{"formula": "Hf3Si2", "sg": "P4/mbm", "case": "Fe substituting for Hf (6-fold site), 1 in 18", "xc": "r2SCAN+rVV10", "N(E) within ~0.4 eV of EF [states/eV per atom]": 0.568, "spin polarisation of the electronic states near the Fermi level [%]": -0.19, "total spin magnetic moment of the cell [μ_B]": 2.014, "maximum local spin moment [μ_B]": 2.918}
{"formula": "GaAl3N3As", "sg": "P3m1", "case": "neutral N vacancy (next to 1 Al and 3 Ga), 32-atom cell", "xc": "AM05", "N(E) within ~0.4 eV of EF [states/eV per atom]": 0.147}
{"formula": "Ti₈C₄O₃", "sg": "C2/m", "xc": "r2SCAN", "N(E) within ~0.4 eV of EF [states/eV per atom]": 0.411}
{"formula": "TaPt", "sg": "P4/nmm", "case": "cobalt dopant on a platinum site (Co_Pt), site fraction 1/16", "xc": "r2SCAN", "N(E) within ~0.4 eV of EF [states/eV per atom]": 0.473}
{"formula": "L12 TaCo₃", "sg": "Pm3̄m", "case": "molybdenum dopant on a tantalum site (Mo_Ta), site fraction 1/8", "xc": "r2SCAN+rVV10", "N(E) within ~0.4 eV of EF [states/eV per atom]": 0.793}
{"formula": "Ge₄Si₁₁C", "sg": "Pm", "case": "magnesium dopant on a silicon site (Mg_Si) (site 9 of 11), site fraction 1/22", "xc": "r2SCAN", "remark": "doubtful: the cell, or its vacuum, may be too small for this result", "N(E) within ~0.4 eV of EF [states/eV per atom]": 0.084}
{"formula": "Ti₄C₃As", "sg": "C2/m", "xc": "PBEsol", "N(E) within ~0.4 eV of EF [states/eV per atom]": 0.402}
{"formula": "Zr3NbCu2", "sg": "P4/mmm", "case": "Sc substituting for Nb, 1 in 4", "xc": "HSE06", "N(E) within ~0.4 eV of EF [states/eV per atom]": 0.873}
{"formula": "MnPt3Al2", "sg": "P4/mmm", "case": "Ga substituting for Pt (next to 8 Al and 4 Pt), 1 in 12", "xc": "PBEsol", "N(E) within ~0.4 eV of EF [states/eV per atom]": 0.348, "total spin magnetic moment of the cell [μ_B]": 0.000, "maximum local spin moment [μ_B]": 3.707}
{"formula": "Sn₅Ge₂Si₅", "sg": "Pm", "case": "gallium dopant on a tin site (Ga_Sn) (next to 1 Ge and 3 Sn), site fraction 1/10", "xc": "optB88-vdW", "N(E) within ~0.4 eV of EF [states/eV per atom]": 0.122}
{"formula": "CoNi₂InSb", "sg": "P6̄m2", "case": "neutral antimony vacancy (V_Sb), 30-atom simulation cell", "xc": "AM05", "N(E) within ~0.4 eV of EF [states/eV per atom]": 0.926, "spin polarisation of the electronic states near the Fermi level [%]": -21.93, "total spin magnetic moment of the cell [μ_B]": 5.074, "maximum local spin moment [μ_B]": 1.672}
{"formula": "Ta₃B₄", "sg": "Immm", "case": "rhenium dopant on a tantalum site (Re_Ta) (7-fold site), site fraction 1/15", "xc": "HSE06", "N(E) within ~0.4 eV of EF [states/eV per atom]": 0.252}
{"formula": "SrRhPF", "sg": "P4/nmm", "case": "Sb substituting for P, 1 in 8", "xc": "PBEsol", "N(E) within ~0.4 eV of EF [states/eV per atom]": 0.439}
{"formula": "HfPt₉Sn₂", "sg": "P4/mmm", "case": "neutral platinum vacancy (V_Pt) (site 3 of 4), 24-atom simulation cell", "xc": "r2SCAN+rVV10+SOC", "remark": "doubtful: the average over energy may be far from the value at the Fermi level itself, and can even change the other way", "N(E) within ~0.4 eV of EF [states/eV per atom]": 0.329}
{"formula": "Cu3Au-type TiPt₃", "xc": "vdW-DF3-opt1", "N(E) within ~0.4 eV of EF [states/eV per atom]": 0.793}
{"formula": "1T-NbSe₂", "case": "nickel dopant on a niobium site (Ni_Nb), doped with 25% nickel", "xc": "rVV10", "N(E) within ~0.4 eV of EF [states/eV per atom]": 0.617}
{"formula": "SrScP", "sg": "P4/nmm", "case": "boron dopant on a phosphorus site (B_P), site fraction 1/8", "xc": "r2SCAN", "N(E) within ~0.4 eV of EF [states/eV per atom]": 0.717}
{"formula": "Ti₃SiCN", "sg": "P3̄m1", "case": "germanium dopant on a carbon site (Ge_C), site fraction 1/8", "xc": "SG4", "N(E) within ~0.4 eV of EF [states/eV per atom]": 0.389}
{"formula": "moncheite (PtTe₂)", "case": "zinc dopant on a platinum site (Zn_Pt), site fraction 1/9", "xc": "r2SCAN", "N(E) within ~0.4 eV of EF [states/eV per atom]": 0.367}
{"formula": "Mn2Ga5", "sg": "P4/mbm", "experiment": "ordered moment = 1.777 μB (for Mn, neutron diffraction)", "xc": "r2SCAN", "N(E) within ~0.4 eV of EF [states/eV per atom]": 0.372, "spin polarisation of the electronic states near the Fermi level [%]": 9.11, "maximum local spin moment [μ_B]": 2.940}
{"formula": "TiV5", "sg": "P2/m", "xc": "LDA (VWN)", "N(E) within ~0.4 eV of EF [states/eV per atom]": 1.640}
{"formula": "Sc₃Rh₂Al", "sg": "P4/mmm", "case": "neutral rhodium vacancy (V_Rh), 24-atom simulation cell", "xc": "vdW-DF-cx", "N(E) within ~0.4 eV of EF [states/eV per atom]": 0.614}
{"formula": "CrPd₆Sn", "sg": "P4/mmm", "case": "neutral antisite chromium on the tin sublattice (Cr_Sn), 32-atom simulation cell", "xc": "BLYP", "N(E) within ~0.4 eV of EF [states/eV per atom]": 1.041, "spin polarisation of the electronic states near the Fermi level [%]": 45.14, "total spin magnetic moment of the cell [μ_B]": 15.07, "maximum local spin moment [μ_B]": 3.198}
{"formula": "RhSn₂", "sg": "I4/mcm", "xc": "PBEsol", "N(E) within ~0.4 eV of EF [states/eV per atom]": 0.402}
{"formula": "TiAgAl₂", "sg": "I4̄m2", "case": "neutral aluminum vacancy (V_Al) (site 2 of 2), 36-atom simulation cell", "xc": "r2SCAN+D3(BJ)-ATM", "N(E) within ~0.4 eV of EF [states/eV per atom]": 0.746}
{"formula": "NbIrNiZn", "sg": "I4̄m2", "xc": "mBEEF", "remark": "doubtful: the average over energy may be far from the value at the Fermi level itself, and can even change the other way", "N(E) within ~0.4 eV of EF [states/eV per atom]": 0.534}
{"formula": "MnAu₉Ag₂", "sg": "P4/mmm", "case": "neutral hydrogen interstitial (Hᵢ), 24-atom simulation cell", "xc": "r2SCAN", "remark": "not the ground state", "N(E) within ~0.4 eV of EF [states/eV per atom]": 0.287, "spin polarisation of the electronic states near the Fermi level [%]": -10.75, "total spin magnetic moment of the cell [μ_B]": 9.29, "maximum local spin moment [μ_B]": 4.452}
{"formula": "In₃As₂Sb", "sg": "P3̄m1", "case": "neutral antisite arsenic on the indium sublattice (As_In) (next to 6 As), 24-atom simulation cell", "xc": "r2SCAN", "N(E) within ~0.4 eV of EF [states/eV per atom]": 0.402}
{"formula": "CaPt₃Al₂", "sg": "P6/mmm", "xc": "r2SCAN+SOC", "N(E) within ~0.4 eV of EF [states/eV per atom]": 0.284}
{"formula": "TiAl₃N₄", "sg": "I4/mmm", "case": "neutral nitrogen vacancy (V_N) (next to 5 Al and 1 Ti), 40-atom simulation cell", "xc": "PBEsol", "N(E) within ~0.4 eV of EF [states/eV per atom]": 0.268}
{"formula": "ordered Cd₀.₅Zn₀.₅PbAs₂", "sg": "I4̄", "xc": "LDA", "N(E) within ~0.4 eV of EF [states/eV per atom]": 0.139}
{"formula": "V2MoIr", "sg": "Fm-3m", "xc": "r2SCAN+SOC", "N(E) within ~0.4 eV of EF [states/eV per atom]": 1.100}